Calculated properties

[DFT-r2SCAN] MgPd5S (space group P4/mmm, No. 123): mean atomic volume = 15.2 A^3/atom
[DFT-r2SCAN] Ag2AuGe2Si3P6 (space group Cm, No. 8): mean atomic volume = 18.9 A^3/atom
[r2SCAN+rVV10] Y2RhTa3O6F12 (space group P-3, No. 147): mean atomic volume = 14.4 A^3/atom
[DFT-r2SCAN] Nb6InSi (space group F4132, No. 210): mean atomic volume = 17.8 A^3/atom
[DFT-r2SCAN] Hf3Ti2TaN6 (space group Cm, No. 8): mean atomic volume = 10.8 A^3/atom
[DFT-r2SCAN] Be2SnGeP4 (space group I-4, No. 82): mean atomic volume = 18.7 A^3/atom
[r2SCAN+rVV10] SrAl2O4 (space group C2): mean atomic volume = 13.6 A^3/atom [expt.: SrAl2O4 (P21): volume = 13.71 Å³/atom (diffraction)]
[DFT-r2SCAN] Sr2ZrNbO6 (space group C2/m): mean atomic volume = 13.5 A^3/atom
[DFT-r2SCAN] KSbP2S6 (space group P1, No. 1): mean atomic volume = 27.7 A^3/atom [expt.: KSbP2S6 (P21): volume = 24.63 Å³/atom (293 K, diffraction)]
[DFT-r2SCAN] Ba2La2HgZnTl2 (space group P-4m2, No. 115): mean atomic volume = 33.2 A^3/atom
[DFT-r2SCAN] Co2AlGe (space group Fm-3m): mean atomic volume = 11.5 A^3/atom
[DFT-r2SCAN] Tl5Fe8Te10 (space group I4/m, No. 87): mean atomic volume = 27.8 A^3/atom
[HSE06+D3] NF3 (nitrogen(III) fluoride) (space group Pnma, No. 62): mean atomic volume = 16.5 A^3/atom
[r2SCAN+rVV10] NO2F (nitryl fluoride) (space group Aea2, No. 41): mean atomic volume = 15.2 A^3/atom
[DFT-r2SCAN] NaGeB6 (space group Cmcm): mean atomic volume = 9.7 A^3/atom
[DFT-r2SCAN] LaGdO3 (lanthanum gadolinium oxide) (space group Pna21, No. 33): mean atomic volume = 15.8 A^3/atom